DFT (PBE) gives tetragonal BaTiO3 (P4mm) (-0.5% uniaxial strain along [001]) (remark: without LO-TO splitting) a highest Γ-point phonon frequency of 551 cm-1. When unstrained BaTiO3 (P4mm) is measured, the highest zone-centre phonon is 515 cm⁻¹ (single crystal, Raman).
MACE-MPA-0 (machine-learned potential) predicts that ZrSnSe4 (Imma, no. 74) (remark: without LO-TO splitting) has a highest Γ-point phonon frequency of 193 cm-1.